Simulation summary

Q: What does r2SCAN+rVV10 give for La<sub>4</sub>O<sub>4</sub>Se<sub>3</sub> (P-1, No. 2)?
A: The calculated smallest direct band-gap energy E<sub>g</sub>,dir is 1.31 eV.
In experiments on La4O4Se3 (Amm2), the optical gap is 1.9 eV (roughly, at an unstated temperature, by diffuse reflectance).

Q: What does r2SCAN meta-GGA give for LiPF6 (P-31c)?
A: The formation energy from the elements is -2.95 eV atom⁻¹.
Experiment gives LiPF6 (R-3) a formation enthalpy of -2296 kJ/mol (298.15 K).

Task: estimate the DFT (PBE) result for BaYbSn (Pnma).
Answer: volume per atom 37.7 Å³/atom

Task: estimate the r2SCAN+rVV10 result for CsBiO2 (C2/c).
Answer: calculated density 6.63 g/cm³ and cohesive energy 3.76 eV atom⁻¹

Task: estimate the r2SCAN+D4 result for rhombohedral BiI<sub>3</sub> (R-3, No. 148).
Answer: calculated density 5.54 g/cm³
Experimentally, it has a density of 5.64 g/cm³ (printed as specific gravity).

Q: What does r2SCAN meta-GGA give for half-Heusler PdLuSb?
A: The calculated density is 9.83 g/cm³, the decomposition energy (negative if stable) is -168 meV atom⁻¹ and the cohesive energy is 4.83 eV atom⁻¹.

Q: What does crystal optics for second-harmonic generation (r2SCAN's bands, shifted to HSE06's gap) give for NaPS3 (Cc) (wavelength: 1550)?
A: The walk-off angle ρ for the best phase-matched direction at 1550 nm is 4.7 deg, the birefringence at 1550 nm is 0.161 and the min. phase-matched λ<sub>2ω</sub> is 376 nm.

Task: estimate the r2SCAN meta-GGA result for HoLi<sub>3</sub>O<sub>3</sub> (R-3c, No. 167) (remark: 4f moments left out).
Answer: total magnetic moment per atom 0.00 μB per atom

Task: estimate the DFT (PBE) result for B2 CoFe.
Answer: total magnetic moment per atom 2.27 μB per atom
Experimentally, it has a saturation moment per atom of 2.5 μB (0 K).

Q: What does r2SCAN meta-GGA give for MoUB<sub>4</sub> (Cmmm, No. 65)?
A: The volume per atom is 10.6 Å³/atom.

Q: What does r2SCAN meta-GGA give for RhLuO<sub>3</sub> (R-3, No. 148) (spin-paired calculation)?
A: The volume per atom is 12.1 Å³/atom.

Q: What does r2SCAN+U give for Co2V2O7 (C2/m)?
A: The maximum magnetic moment on an individual atom is 2.59 μ_B, the net magnetization is 0.00 T and the magnetic energy difference ΔE = E<sub>other</sub> − E<sub>FM</sub> (lowest-energy other order) is -2 meV per magnetic atom.